DFT results

compound & space group & system & method & remark & theoretical band gap [eV] & lab value \\
\hline
ReSSe & R3m & - & LDA+SOC & - & 0.00 & ReSSe (alloy, P-1): optical gap 1.39 eV (exciton peak in optical absorption) \\
CaCd3C4O12 & P-1 & - & r²SCAN & - & 3.72 & - \\
zirconium germanate & I$\bar{4}$m2, no. 119 & (100)-oriented surface, 7.7 Å thick layer & r²SCAN & - & 3.21 & - \\
Al$_3$PSb$_2$ & Imm2, no. 44 & (100)-oriented surface, 10.5 Å thick layer & HSE06@PBE & - & 1.24 & - \\
dhcp Co & P63/mmc & (0001) surface, 13.9 Å film & r²SCAN & - & 0.00 & bulk Co (A1, Fm-3m): band gap 0 eV (metallic, no gap) \\
Hf$_2$TiS$_6$ & C2/m, no. 12 & - & rev-vdW-DF2 & - & 0.38 & - \\
TlI & Cmcm & sheet, 1 layer & r2SCAN+rVV10 & - & 3.21 & bulk TlI (Cmcm): band gap 2.8 eV \\
indium & I$\bar{4}$3d, no. 220 & (001)-oriented surface, 3.9 Å thick layer & GGA-PBEsol & - & 0.00 & bulk In (I4/mmm): band gap 0 eV (a metal, no gap) \\
MgZnNF & P$\bar{6}$m2, no. 187 & (11$\bar{2}$0)-oriented surface, 5.3 Å thick layer & HSEsol & - & 2.43 & - \\
ordered Sn$_{0.5}$Ge$_{0.5}$O$_2$ & Cmmm, no. 65 & (100)-oriented surface, 12.9 Å thick layer & PBE0@PBE & - & 3.07 & - \\
ordered Sb$_2$Se$_{1.5}$S$_{1.5}$ & - & freestanding sheet & PBEsol+D3(BJ) & doubtful: a label or description may not fit the structure that was computed & 0.81 & - \\
ordered W$_{0.5}$Mo$_{0.5}$Se$_2$ & Pmmn, no. 59 & - & BLYP & - & 0.81 & W0.5Mo0.5Se2 (monolayer, P63/mmc): optical gap 1.57 eV (monolayer, 300 K, photoluminescence) \\